PtZnAgSb (platinum zinc silver antimonide) in F$\bar{4}$3m by SevenNet-0 (machine-learned potential) (remark: doubtful: the cell is unstable against strain in DFT) -> stiffness matrix element C11 77.20 GPa, stiffness matrix element C12 114.2 GPa, stiffness matrix element C44 -2.40 GPa
Sr-Cu-Ga compound Sr$_2$CuGa in R3m by r2SCAN+SOC -> formation energy from the elements -0.28 eV per atom
PtS$_3$Se$_5$V$_3$ in P3m1 by rev-vdW-DF2 -> net magnetization 0.23 μB per atom
cinnabar-phase cadmium telluride, +0.5% uniaxial deformation along [1$\bar{1}$00] by DFT (PBEsol) (remark: without LO-TO splitting) -> maximum zone-center phonon frequency (no LO-TO splitting) 170 1/cm [measured: unstrained CdTe (F-43m): highest zone-centre phonon 141 cm⁻¹ (Raman scattering)]
Ta₂MoCN₂ in Pm, #6 by DFT (PBEsol) (remark: without LO-TO splitting) -> maximum zone-center phonon frequency (no LO-TO splitting) 742 1/cm
La2LuSnN in P4/mmm by PET-OMAD-S (machine-learned potential) -> V/N 24.0 A^3/atom
Mg-Rh-Cu compound Mg$_4$Rh$_3$Cu in R$\bar{3}$m by DFT (r2SCAN) -> formation energy from the elements -0.42 eV per atom
HfS$_2$SnTe$_2$ in P3m1 by MS-B86bl (remark: doubtful: it includes the strain energy of another functional's geometry) -> formation energy from the elements -0.63 eV per atom
Sc-Hf-Au compound ScHfAu$_2$ in I4/mmm, at the lattice parameters of ScHfIr$_2$ by DFT (r2SCAN) -> mean density of states in a window of roughly ±0.2 eV centred on E$_F$ 0.842 states/eV per atom, mean magnitude of the group velocity on the Fermi surface 4.896 10⁵ m/s, ħω_p (directional average) 5.900 eV, free-carrier plasma energy in the ab plane 6.144 eV, Drude plasma energy ħω_p along the c axis 5.379 eV, product of resistivity and electron mean free path, averaged over directions 7.976 10⁻¹⁶ Ω m²
Ga5AlP4Sb2 in Pmm2, +0.75% biaxial strain in the (001) plane by DFT (r2SCAN) -> lowest ω$_{opt}$(Γ) (< 0 if imaginary) 54.42 1/cm
CdHg$_2$Zn$_2$Se$_5$ (cadmium mercury zinc selenide) in I$\bar{4}$m2, -2% (001) biaxial strain by Stillinger-Weber (force field) -> strain energy E$_s$ 5.790 meV/atom, half-trace of the in-plane stress tensor (compression negative) -1.805 GPa
CdHgPb$_4$S$_4$Se$_2$ in P1 by MS1 -> V/N 27.7 A^3/atom
AlAs$_2$In$_5$Sb$_4$ in P3m1, -2% (0001) biaxial strain by DFT (PBEsol) -> lowest ω$_{opt}$(Γ) (< 0 if imaginary) 22.59 1/cm
Mg2Ge2PBiAs2 in C2 by MACE-MPA-0+D3(BJ) (machine-learned potential) -> isotropic shear modulus μ (Hill approximation) 13.14 GPa, polycrystalline Young's modulus (Hill) 36.45 GPa, maximum zone-centre vibrational frequency of the computational cell 357.0 1/cm, Poisson's ratio from the Hill-averaged bulk and shear moduli 0.387, polycrystalline P-wave velocity 3.874 km s⁻¹, v$_t$ (polycrystal) 1.664 km s⁻¹
Ca-La-Cu compound CaLa$_2$Cu in R$\bar{3}$m by DFT (PBEsol) -> Debye temperature from elastic wave velocities 130.9 K
LiZn2GaCd in I-4m2 by AM05 -> V/N 19.2 A^3/atom
La-Cu-Al compound LaCuAl in P$\bar{6}$2m by DFT (r2SCAN) -> ρ(300 K) 110.4 uOhm cm
Ba$_5$P$_4$ (barium phosphide) in Cmce, +3% (001) biaxial strain by hybrid DFT (HSE06) -> calculated smallest valence-to-conduction band gap at the same k-point 1.745 eV
PdPt$_2$Se$_3$Te$_3$ in R3 by MACE-MPA-0 (machine-learned potential) -> isotropic shear modulus μ (Hill approximation) 23.18 GPa, polycrystalline Young's modulus (Hill) 61.47 GPa, maximum zone-centre vibrational frequency of the computational cell 173.3 1/cm, energy relative to the composition-weighted average of PdTeSe and PtTeSe in their P3m1 forms -3.231 meV/atom, Poisson's ratio from the Hill-averaged bulk and shear moduli 0.326, polycrystalline P-wave velocity 3.207 km s⁻¹
PtTe$_5$ (platinum telluride) in P2/m by PET-OMat-S (machine-learned potential) -> formation energy from the elements -0.18 eV per atom
SrAg$_2$Se$_2$ (strontium silver selenide) in I4/mmm by DFT (PBEsol) -> formation energy from the elements -0.81 eV per atom
GeO$_6$SiSn in P312, -4.5% (0001) biaxial strain by WC -> calculated smallest valence-to-conduction band gap at the same k-point 3.228 eV
ordered Sr$_{0.2}$Ca$_{0.8}$O in C2/m, +0.8% (001) biaxial strain by DFT (r2SCAN) (remark: without LO-TO splitting) -> maximum zone-center phonon frequency (no LO-TO splitting) 475 1/cm
W-V compound W$_2$V$_3$ in Fmmm by hybrid DFT (HSE06) -> formation energy from the elements -0.04 eV per atom
Er-Au-Cu compound ErAuCu$_4$ in F$\bar{4}$3m, -2.4% (001) biaxial strain by CHGNet 0.3.0 (machine-learned potential) -> strain energy E$_s$ 5.811 meV/atom, half-trace of the in-plane stress tensor (compression negative) -2.559 GPa
PdSnTe$_4$ (palladium tin telluride) in C2/m, at the lattice parameters of PdSnSe$_4$ by HSE06+D3(BJ) -> calculated bandgap energy 0.00 eV
Pt-Cu-Ag-Zn compound PtCuAgZn in P4mm by DFT (PBEsol) -> stiffness matrix element C13 150.7 GPa, stiffness matrix element C33 169.0 GPa, stiffness matrix element C44 88.20 GPa, ħω_p (directional average) 6.949 eV, free-carrier plasma energy in the ab plane 6.743 eV, Drude plasma energy ħω_p along the c axis 7.342 eV
Nb$_3$WO$_8$ (niobium tungsten oxide) in Pm$\bar{3}$m, +2.4% [111] uniaxial strain, lateral dimensions fixed by r2SCAN-L -> mean density of states in a window of roughly ±0.4 eV centred on E$_F$ 1.184 states/eV per atom, strain energy E$_s$ 5.700 meV/atom, uniaxial stress (+ tensile, − compressive) 8.048 GPa
As$_2$Ga$_7$N$_3$Sb$_2$ in P1 by hybrid DFT (HSE06) -> density ρ 6.002 g/cm^3, nearest-neighbor distance averaged over all atoms 2.170 Å, lattice parameter a 6.422 Å, unit cell dimension b 6.451 Å, lattice parameter c 6.456 Å, As–neighbour distance averaged over the 4 closest atoms 2.462 Å
ordered Sn$_{0.25}$Ge$_{0.75}$ in R3m by DFT (PBEsol) -> V/N 25.7 A^3/atom
FOPr in P4/nmm by DFT (r2SCAN) (remark: without LO-TO splitting) -> maximum zone-center phonon frequency (no LO-TO splitting) 494 1/cm
SrCaNI in P-3m1, -1.5% biaxial strain in the (0001) plane, other dimensions held by DFT (r2SCAN) -> lowest ω$_{opt}$(Γ) (< 0 if imaginary) 51.13 1/cm, ε$_∞$ (isotropic average) 5.162, direction-averaged n(0) 2.272, optical birefringence (extraordinary minus ordinary) 0.011